DFT results

B3PW91 gives MgGeP2O8 (C2/m) a calculated bandgap of 5.74 eV.

BLYP predicts that Al3BAs3Sb (P3m1) has a volume per atom of 24.1 Å³/atom.

LDA gives AlN (Fm-3m) (-0.8% uniaxial strain along [111]) a volume per atom of 8.1 Å³/atom. In the lab, unstrained AlN (P63mc) shows a volume of 10.43 Å³/atom (diffraction).

PBEsol gives CaCuZn (Imma) an intrinsic resistivity at 300 K of 14.9 uOhm cm.

PBEsol gives CoNiTe2O2 (P4mm) (+2.4% (001) biaxial strain, out-of-plane dimension fixed) (remark: doubtful) an elastic strain energy of 16.80 meV/atom.

PBEsol gives CrAs2 (P-6m2) a frequency of the lowest Γ-point optical mode (negative values denote imaginary frequencies) of 168.2 cm-1.

MACE-MPA-0 (machine-learned potential) predicts that Al2CO (R-3m) has a volume per atom of 10.3 Å³/atom.

rVV10 predicts that NaSbOCl4 (C2/m) (remark: without LO-TO splitting) has a highest-frequency Γ mode without LO–TO splitting of 729 cm-1.

PET-OMat-S+D3(BJ) (machine-learned potential) gives HfO2 (P42/nmc) (pressurized to 2.5 GPa) a volume per atom of 10.9 Å³/atom. In experiments on HfO2 (P21/c) at ambient pressure, the volume is 11.53 Å³/atom (diffraction).

PBEsol predicts that SrPdPt2O6 (Cmmm) ((100) in-plane biaxial strain of +3%) has a frequency of the lowest Γ-point optical mode (negative values denote imaginary frequencies) of 104.8 cm-1.

SCAN+rVV10 predicts that CsKLiP (R3m) (remark: doubtful: it relaxed to a cell whose proportions differ from the given one's by over 8%) has a calculated bandgap of 0.31 eV.

HISS gives LaPd2Si (R-3m) (in the unit cell of LaPd2Ga) a calculated bandgap of 0.00 eV.

HSE06+D3 predicts that 1T-PtS2 (P-3m1) has a cell parameter a of 3.534 angstrom, a unit-cell parameter c of 5.120 angstrom, a theoretical density of 7.770 g/cc, an average nearest-neighbor distance ⟨d_NN⟩ of 2.371 angstrom, a minimum first-shell coordination distance d_min of S of 2.371 angstrom and a longest S bond length in the first coordination shell of 2.371 angstrom. Experiment gives PtS2 (P-3m1) a = 3.537 Å (CdI2 type) and a density of 7.85 g/cm³ (hexagonal, 298 K).

HISS gives HfNbN (Cmmm) a calculated bandgap of 0.00 eV.

r2SCAN+D3(BJ) gives InSbS2Se (P21/m) a volume per atom of 26.3 Å³/atom.

PBEsol predicts that Ag6Al (C2/m) has a Debye temperature Θ_D from the average sound velocity of 244.5 K.

PBEsol+U predicts that BaCo2F6 (P-31m) (under uniaxial strain of +1.6% in the [11-20] direction) has a net magnetic moment μ of 0.67 μB/atom.

HSE03 predicts that InAl2P2As (I-4m2) ((110) in-plane biaxial strain of -4.5%) has a calculated bandgap of 1.59 eV.

MS0 gives BaTl2As2 (R-3m) (remark: doubtful: it includes the strain energy of another functional's geometry) an E_f of -0.51 eV/atom.

PBEsol gives TaTi2CN2 (Cm) a volume per atom of 10.2 Å³/atom.

HSE06 gives WIr5 (Cmmm) an E_f of -0.29 eV/atom.

r2SCAN predicts that InAu2Sb (R-3m) has an E_f of -0.11 eV/atom.

LDA predicts that CaPt2GaGe (I4mm) has an average DOS within approximately ±0.2 eV of the Fermi level of 0.461 states/eV per atom.

r2SCAN+rVV10 predicts that Ge2As2Te5 (P-3m1) (under uniaxial strain of -2.25% in the [11-20] direction) has a volume per atom of 27.2 Å³/atom.